Calculated properties

* TiCoGe (space group P-62m, no. 189), ε<sub>biax</sub> = -1.5% in the (0001) plane: MACE-MPA-0 (machine-learned potential) energy relative to the unstrained cell 4.031 meV/atom, mean in-plane stress, positive in tension -3.254 GPa
* Mg<sub>7</sub>MnAs<sub>4</sub> (space group P-42m, no. 111): r2SCAN+rVV10 density of states within about 0.4 eV of the Fermi level 0.403 states/eV per atom, spin polarisation near the Fermi level -21.90 %, largest spin moment on one atom 3.825 μB
* TaMoS<sub>2</sub>Se<sub>2</sub> (space group Pm, no. 6): r²SCAN density of states within about 0.2 eV of the Fermi level 0.504 states/eV per atom
* GeCr2SiTe6 (space group R3): r2SCAN+rVV10 formation energy -0.31 eV/atom
* Ge4SSeTe2 (space group Cm): LDA (remark: doubtful: it includes the strain energy of another functional's geometry) energy relative to the Pm order with 33% unlike pairs 3.621 meV/atom
* fcc iridium (space group Fm-3m, no. 225): GFN1-xTB (tight binding) shear modulus (Hill average) 108.8 GPa, Young's modulus (Hill average) 278.6 GPa, elastic constant C11 349.6 GPa, elastic constant C12 141.8 GPa, elastic constant C44 112.3 GPa, Poisson's ratio (Hill average) 0.280 [measured: shear modulus 221 GPa (fcc), Young's modulus 530 GPa (fcc, 298 K, annealed), C11 609 GPa, C12 242 GPa (fcc, 298 K), C44 256 GPa (single crystal, 300 K), Poisson's ratio 0.26]
* PtPd<sub>3</sub>SiGe<sub>3</sub> (space group Pm, no. 6), ε<sub>biax</sub> = -1% in the (001) plane: PET-MAD-S 1.6 (machine-learned potential) energy relative to the unstrained cell 1.936 meV/atom, mean in-plane stress, positive in tension -1.961 GPa
* CoAg (space group P3m1), spins ferromagnetic: PBEsol lattice constant a 2.679 Å, lattice constant c 8.789 Å, density 10.14 g/cm³, mean distance to the nearest neighbour 2.521 Å